We ran GGA-PBE on Y$_3$LuO$_6$ in R3 (remark: doubtful: it includes the strain energy of another functional's geometry) and found that its formation energy is -3.5 eV/atom.
We ran GGA-PBEsol on GaBAsSb in R3m and found that its lattice constant a is 3.843 Å and its lattice constant c is 19.10 Å.
When a (110) film of TiAu (about 7 Å thick) is calculated with GGA-PBE, the net magnetic moment is 0.4 μB/atom.
When NaScSTe in R3m is calculated with MS2, the mean electron effective mass is 0.66 m_e.
We ran HSE06@PBE on Bi$_3$SbTe$_6$ in Cm and found that its calculated band gap is 0.4 eV.
When La$_2$Y$_3$LuO$_9$ in Cm is calculated with HSE06@PBE, the calculated widest gap near the Fermi level is 5.442 eV and the calculated gap between filled and empty levels is 5.442 eV.
When AgInS2 in Pna21 is calculated with DFT-LDA, the calculated smallest direct gap is 0.359 eV. When AgInS2 (Pna21) is measured, the band gap is 1.98 eV (300 K, polarized electroreflectance).
We ran PET-OMat-S (machine-learned potential) on VMoGe$_4$ (010) in P2$_1$/m (3.4 Å thick layer) and found that its surface energy is 1.4 J/m2.
When BiSbN$_2$F$_2$ in C2/c is calculated with PBE+D3(BJ), the volume is 15 Å³/atom.
When an atomically thin sheet of Sn$_2$SSe in Pmc2$_1$ (1-layer-thick film) is calculated with r2SCAN meta-GGA, the electron affinity is 3.2 eV.
We ran rev-vdW-DF2 on Ge$_5$C in P$\bar{6}$2m and found that its density of states within about 0.4 eV of the Fermi level is 0.083 states/eV per atom.
We ran GGA-PBE on AuGa$_2$ (111) in Fm$\bar{3}$m (3.5 Å thick layer) and found that its density of states within about 0.2 eV of the Fermi level is 0.355 states/eV per atom.
We ran GGA-PBEsol on a neutral Ru antisite on the Ti site (Ru$_{Ti}$) (site 2 of 2) in Ti$_2$TaNbRu$_4$ in P4/mmm (32-atom simulation cell, with respect to the elemental phases) and found that its formation energy is 1.4 eV.
We ran GGA-PBE on hcp elemental ruthenium (0001) in P6$_3$/mmc (12.9 Å thick layer) and found that its work function is 5.0 eV. As measured, it has a work function of 5.4 eV ((0001) face).
When InAl$_2$GaAs$_3$Sb (010) in Cm (8.3 Å thick layer) is calculated with r2SCAN meta-GGA, the mean distance to the nearest neighbour is 2.487 Å, the distance between the film's outermost nuclei is 6.993 Å and the shortest distance between two atoms is 2.422 Å.
When the neutral Sc vacancy (V$_{Sc}$) in a sheet of GeBiScTe$_4$ (28-site supercell) is calculated with WC (remark: doubtful: the cell, or its vacuum, may be too small for this result), the ionization energy is 5.4 eV.